* ordered Ba₀.₅Sr₀.₅ZrO₃ (#25): DFT (PBEsol) calculated band gap 3.19 eV
* ordered Cd₀.₂Mg₀.₈S₀.₈Te₀.₂ (#160): MACE-MPA-0 (machine-learned potential) bulk modulus 47 GPa
* NbV₂MoC₄ (#25), at 5 GPa: DFT (PBEsol) volume 9.8 Å³ per atom
* MoSSe, sheet: TPSS (remark: doubtful) ionization potential 5.33 eV
* ST12 Ge: Tersoff (force field) volume 21.8 Å³ per atom [experimental value: volume 20.45 Å³/atom (diffraction)]
* Zn3TlPAs2 (P-6m2), +1% biaxial strain in the (0001) plane: PET-OMat-S (machine-learned potential) volume 22.6 Å³ per atom
* CuMgO₂ (#6): DFT (PBE) net magnetic moment 0.17 μB per atom
* ordered Al₀.₅Ga₁.₅O₃ (#146), on the lattice of Sc3AlO6: r2SCAN meta-GGA mean electron effective mass 0.23 electron masses
* VTaN₂ (#156), at 1.5 GPa: DFT (PBE) calculated band gap 0.00 eV
* ordered Sc₀.₄In₀.₄Al₀.₂N (#160), -1.5% uniaxial strain along [0001]: DFT (PBEsol) hole mass (harmonic mean over directions) 0.608 m_e, energy relative to the unstrained cell 3.071 meV/atom, uniaxial stress, positive in tension -5.663 GPa
* TaPb₂BiO₆ (#225): HSEsol calculated band gap 1.47 eV
* L12 NbZn3 (Pm-3m): DFT (PBE) elastic constant C44 89.13 GPa, Poisson's ratio (Hill average) 0.254, longitudinal speed of sound in a polycrystal 5.296 km/s, transverse speed of sound in a polycrystal 3.040 km/s, elastic Debye temperature 404.5 K